First-principles data

With r²SCAN, we obtain for In2PSb in R3m, No. 160 a lattice constant a of 4.402 Å and a lattice constant c of 21.68 Å.
Calculations on neutral O_i in ZnO (zinc monoxide) in Imm2, No. 44 (32-atom simulation cell, -4.5% equibiaxial strain parallel to (110)) with GGA-PBEsol yield a largest shift of a host atom of 0.593 Å.
With r2SCAN+D3(BJ), we obtain for neutral V_Ba in BaAgBi in P63/mmc, No. 194 (24-atom host supercell, chemical potentials taken from the elemental phases) a formation energy of 4.38 eV.
Calculations on neutral V_O (next to 1 Ti and 2 W) in WTiO4 in Pnc2, No. 30 (periodic cell with 24 atoms) with r²SCAN yield a density of states within about 0.4 eV of the Fermi level of 0.477 states/eV per atom.
Calculations on the (100) face of Li2VO2F (lithium vanadium oxyfluoride) in C2/m, No. 12 (d_slab = 8.8 Å) with r2SCAN+D3(BJ) yield a surface energy of 2.37 J/m².
With PET-OMat-S (machine-learned potential), we obtain for the (101) face of VSb2 (vanadium diantimonide) in I4/mcm, No. 140 (d_slab = 4.2 Å) a surface energy of 0.75 J/m².
Calculations on BN (boron nitride) in Fmm2, No. 42 with LDA yield a volume of 8.8 Å³ per atom. Measurements on BN (F-43m) find a volume of 5.91 Å³/atom (diffraction).
With r²SCAN, we obtain for Y_Hf in HfNbC2 in Pmmm, No. 47 (+0.8% (100) biaxial strain ({110} of the parent cubic lattice), 1 out of 8 replaced) a density of states within about 0.4 eV of the Fermi level of 0.260 states/eV per atom.
Calculations on a rutile germanium(IV) oxide(001) slab in P42/mnm, No. 136 (d_slab = 7.3 Å) with GGA-PBE yield a surface energy of 2.04 J/m².
With GGA-PBEsol, we obtain for a SnGeSSe(11-20) slab in R3m, No. 160 (d_slab = 8.0 Å) an ionization potential of 4.72 eV.
With HSE06+D3(BJ), we obtain for Zr_Ti in Ba2TiRuO6 in Fm-3m, No. 225 (substituted fraction x = 1/4) a net spin moment of the cell of 8 μB and a largest spin moment on one atom of 1.319 μB.
Calculations on orthorhombic zinc germanium dinitride with GGA-PBE yield a volume of 11.7 Å³ per atom. Experimentally, ZnGeN2 (Pna21) has a volume of 11.40 Å³/atom (diffraction).